Task: estimate the r²SCAN result for δ′-strontium metasilicate (P2_1/c).
Answer: atomic volume 13.7 Å³/atom
When SrSiO3 (C2/c) is measured, the volume is 14.92 Å³/atom (293 K, diffraction).

Task: estimate the r²SCAN result for the (101) surface of Nd2AlN3 (C2/c).
Answer: γ_surf 1.39 J/m2

Q: What does r²SCAN give for the (110) surface plane of Fe2GaPt (F-43m) (slab: large)?
A: The energy of oxygen adsorption with the regularized-restored SCAN (r²SCAN) functional is -0.53 eV.

Task: estimate the r²SCAN result for La5N2O14Y (P-1).
Answer: modulus of elasticity in shear 25 GPa and elastic modulus 65 GPa

Q: What does r²SCAN give for the (111) surface plane of Al2TiW (I4/mmm)?
A: The work function is 4.16 eV.

Q: What does r²SCAN give for Ca3H9La (Cm)?
A: The mass density is 2.68 g/cc, the signed distance to the hull of all other phases (positive above) is 35 meV per atom and the E_coh per atom is 3.05 eV/atom.

Task: estimate the r2SCAN+rVV10 result for AsCs3Ga2SiTe5 (P-1).
Answer: mass density 4.63 g/cc, signed distance to the hull of all other phases (positive above) 58 meV per atom and E_coh per atom 3.15 eV/atom

Task: estimate the r2SCAN+U result for AsNb7O32V8 (P1).
Answer: atomic volume 10.6 Å³/atom